Calculations on Si4As7N (No. 146) with DFT (r2SCAN) (remark: without LO-TO splitting) yield a highest-frequency Γ mode without LO–TO splitting of 464 1/cm. Calculations on lutetium orthotantalate (No. 88) (on the lattice of LuVO4) with DFT-PBEsol (remark: without LO-TO splitting) yield a highest-frequency Γ mode without LO–TO splitting of 828 1/cm. Calculations on cubic strontium ferrate(IV) with SevenNet-0 (machine-learned potential) (remark: without LO-TO splitting) yield a highest-frequency Γ mode without LO–TO splitting of 462 1/cm. Experiment gives it a highest zone-centre phonon of 559 cm⁻¹ (cubic perovskite, 300 K, far-infrared ellipsometry). Calculations on YLu3S8 (No. 1) with DFT-PBEsol (remark: without LO-TO splitting) yield a highest-frequency Γ mode without LO–TO splitting of 506 1/cm. With Hartree-Fock+SOC, we obtain for LiAlI4 (I-4) (remark: without LO-TO splitting) a highest-frequency Γ mode without LO–TO splitting of 338 1/cm. Calculations on NaLiAg2HfS4 (No. 111) (+2% biaxial strain in the (001) plane) with DFT-PBEsol (remark: without LO-TO splitting) yield a highest-frequency Γ mode without LO–TO splitting of 436 1/cm. Calculations on SnSi5C6 (P3m1) with DFT (r2SCAN) (remark: without LO-TO splitting) yield a highest-frequency Γ mode without LO–TO splitting of 943 1/cm. Calculations on Ti2AlN MAX phase (+0.5% biaxial strain in the (0001) plane) with DFT-PBEsol (remark: without LO-TO splitting) yield a highest-frequency Γ mode without LO–TO splitting of 611 1/cm. With N12, we obtain for MgCdZn2O4 (No. 65) (+2.25% shear strain between [010] and [001]) (remark: without LO-TO splitting) a highest-frequency Γ mode without LO–TO splitting of 549 1/cm. Calculations on BaSrPBr (No. 160) with PET-OMAD-S (machine-learned potential) (remark: without LO-TO splitting) yield a highest-frequency Γ mode without LO–TO splitting of 237 1/cm. With MACE-MPA-0 (machine-learned potential), we obtain for La3YBi4 (Cmmm) (remark: without LO-TO splitting) a highest-frequency Γ mode without LO–TO splitting of 144 1/cm. Calculations on Tl4SbBi3 (No. 215) (on the lattice of In4SbBi3) with PET-OMAD-S (machine-learned potential) (remark: without LO-TO splitting) yield a highest-frequency Γ mode without LO–TO splitting of 147 1/cm. Calculations on FeRhCoSi (No. 216) (-2% uniaxial strain along [001]) with DFT-PBEsol (remark: without LO-TO splitting) yield a highest-frequency Γ mode without LO–TO splitting of 293 1/cm. Calculations on Cu2AlGaSe4 (No. 82) with PET-OMat-S (machine-learned potential) (remark: without LO-TO splitting) yield a highest-frequency Γ mode without LO–TO splitting of 333 1/cm. Calculations on Li2NaInCl6 (No. 146) with MACE-MPA-0 (machine-learned potential) (remark: without LO-TO splitting) yield a highest-frequency Γ mode without LO–TO splitting of 271 1/cm. With r2SCAN+D3(BJ)-ATM, we obtain for MgY2F8 (No. 12) (+3% uniaxial strain along [010]) (remark: without LO-TO splitting) a highest-frequency Γ mode without LO–TO splitting of 618 1/cm. Calculations on ordered Mg0.5Zn0.5O (No. 160) (-2% biaxial strain in the (0001) plane) with DFT-PBEsol (remark: without LO-TO splitting) yield a highest-frequency Γ mode without LO–TO splitting of 560 1/cm. Calculations on yttrium vanadate (No. 141) with DFT (r2SCAN) (remark: without LO-TO splitting) yield a highest-frequency Γ mode without LO–TO splitting of 916 1/cm. In experiments on it, the highest zone-centre phonon is 891 cm⁻¹ (powder, FT-Raman). Calculations on WP4 (No. 15) with PET-MAD-S 1.6 (machine-learned potential) (remark: without LO-TO splitting) yield a highest-frequency Γ mode without LO–TO splitting of 509 1/cm. Calculations on Ga3AlP2Sb2 (No. 160) (-2.4% uniaxial strain along [11-20]) with PET-OMAD-S (machine-learned potential) (remark: without LO-TO splitting) yield a highest-frequency Γ mode without LO–TO splitting of 417 1/cm. Calculations on GeSiC3 (No. 166) with r2SCAN+rVV10 (remark: without LO-TO splitting) yield a highest-frequency Γ mode without LO–TO splitting of 1186 1/cm. Calculations on K2H2Te (No. 15) with hybrid DFT (HSE06) (remark: without LO-TO splitting) yield a highest-frequency Γ mode without LO–TO splitting of 4292 1/cm. With hybrid DFT (HSE06), we obtain for Rh7Ga (No. 225) (on the lattice of Co7Ga) (remark: without LO-TO splitting) a highest-frequency Γ mode without LO–TO splitting of 378 1/cm. Calculations on Ag2HgGeS2Te2 (No. 42) (on the lattice of Ag2HgSnS2Te2) with DFT (r2SCAN) (remark: without LO-TO splitting) yield a highest-frequency Γ mode without LO–TO splitting of 330 1/cm. With DFT-PBEsol, we obtain for PbCdSnS3 (No. 156) (-1.5% biaxial strain in the (0001) plane) (remark: without LO-TO splitting) a highest-frequency Γ mode without LO–TO splitting of 249 1/cm. With PET-OMat-S (machine-learned potential), we obtain for A15 V3Pb (remark: without LO-TO splitting) a highest-frequency Γ mode without LO–TO splitting of 229 1/cm. With MACE-MPA-0 (machine-learned potential), we obtain for ditantalum silicide (No. 164) (-3% biaxial strain in the (10-10) plane, other dimensions held) (remark: without LO-TO splitting) a highest-frequency Γ mode without LO–TO splitting of 454 1/cm. With DFT-PBEsol, we obtain for BeZnHg4Se4Te2 (No. 8) (at 4 GPa) (remark: without LO-TO splitting) a highest-frequency Γ mode without LO–TO splitting of 486 1/cm. With DFT-PBEsol, we obtain for chalcopyrite AgInS2 (I-42d) (-1% uniaxial strain along [100]) (remark: without LO-TO splitting) a highest-frequency Γ mode without LO–TO splitting of 313 1/cm. With DFT-PBEsol, we obtain for SrHfN2 (No. 166) (on the lattice of CaHfN2) (remark: without LO-TO splitting) a highest-frequency Γ mode without LO–TO splitting of 663 1/cm. Calculations on Mo4VRu (No. 123) with SevenNet-0 (machine-learned potential) (remark: without LO-TO splitting) yield a highest-frequency Γ mode without LO–TO splitting of 208 1/cm. With DFT (r2SCAN), we obtain for La4Ga3Si5 (Cm) (on the lattice of Sc4Ga3Si5) (remark: without LO-TO splitting) a highest-frequency Γ mode without LO–TO splitting of 489 1/cm.